{"compound": "YAg2In", "space_group": "Fm-3m", "method": "HISS", "calculated band gap Eg [eV]": 0.00}
{"compound": "YMg2", "space_group": "I4/mmm", "method": "HSE06", "calculated band gap Eg [eV]": 0.00}
{"compound": "TaMoCo4", "space_group": "F-43m", "method": "HSE06", "calculated band gap Eg [eV]": 0.00}
{"compound": "Mg2CdZn2O5", "space_group": "R3m", "method": "PBEsol", "calculated band gap Eg [eV]": 0.86}
{"compound": "chalcopyrite silver indium sulfide", "method": "mTASK", "calculated band gap Eg [eV]": 1.77, "measured": "band gap = 1.9 eV (chalcopyrite)"}
{"compound": "Mo2VNb", "space_group": "P4/mmm", "method": "HSE06", "calculated band gap Eg [eV]": 0.00}
{"compound": "SnSc2Se", "space_group": "R-3m", "system": "fixed Sc2GeSe cell", "method": "r2SCAN", "calculated band gap Eg [eV]": 0.00}
{"compound": "Zn3BeTe4", "space_group": "R3m", "method": "HISS+SOC", "calculated band gap Eg [eV]": 2.66}
{"compound": "ScLaPt2Al2", "space_group": "P-3m1", "system": "at 12 GPa", "method": "HSE06", "calculated band gap Eg [eV]": 0.00}
{"compound": "high-temperature tetragonal niobium oxyphosphate", "system": "under biaxial strain of +0.8% in the (100) plane", "method": "PBEsol", "calculated band gap Eg [eV]": 3.27}
{"compound": "Ti2InP", "space_group": "P63/mmc", "method": "HSE06", "calculated band gap Eg [eV]": 0.00}
{"compound": "zinc-blende beryllium sulfide", "system": "under biaxial strain of +2% in the (110) plane", "method": "DSH", "calculated band gap Eg [eV]": 4.55, "measured": "unstrained BeS (F-43m): band gap = 5.5 eV"}
{"compound": "BaSrAu4", "space_group": "P6/mmm", "method": "HSE12", "calculated band gap Eg [eV]": 0.00}
{"compound": "PbK2GeBr6", "space_group": "R3", "method": "DD-RSH-CAM", "calculated band gap Eg [eV]": 3.75}
{"compound": "Rb2H2S", "space_group": "C2/c", "method": "DD-RSH-CAM", "calculated band gap Eg [eV]": 5.64}
{"compound": "M'-yttrium tantalate", "space_group": "P2/c", "system": "under biaxial strain of -0.5% in the (010) plane", "method": "HSE06", "calculated band gap Eg [eV]": 5.71, "measured": "YTaO4 (P2/c): optical gap = 5.1 eV (at an unstated temperature, from absorption and luminescence, on a powder)"}
{"compound": "silicon ditelluride (SiTe2)", "space_group": "I-42d", "system": "uniaxial strain ∥ [001]: +1.6%, transverse dimensions constant", "method": "HSE06", "calculated band gap Eg [eV]": 1.81}
{"compound": "CsO3Cl", "space_group": "P21/m", "method": "PBEsol", "calculated band gap Eg [eV]": 5.50}
{"compound": "OsCs2O2F4", "space_group": "C2/m", "system": "under uniaxial strain of +1.2% in the [001] direction", "method": "DD-r²SCANH", "calculated band gap Eg [eV]": 5.64}
{"compound": "GaMgNO", "space_group": "Pca21", "method": "PBE0", "calculated band gap Eg [eV]": 4.14}
{"compound": "zinc-blende GaN", "space_group": "F-43m", "system": "+3% biaxial strain in the (110) plane", "method": "RS-DDH", "calculated band gap Eg [eV]": 2.46, "measured": "unstrained GaN (zinc blende, F-43m): band gap = 3.28 eV (direct)"}
{"compound": "ordered YAl0.5In0.5I4", "space_group": "P-1", "method": "HSE06", "calculated band gap Eg [eV]": 1.44}
{"compound": "CaPtSiGe2", "space_group": "I4mm", "system": "+2.4% biaxial strain in the (110) plane, other dimensions held", "method": "HISS", "calculated band gap Eg [eV]": 0.00}
{"compound": "RbPS3", "space_group": "Immm", "method": "HSEsol", "calculated band gap Eg [eV]": 2.64}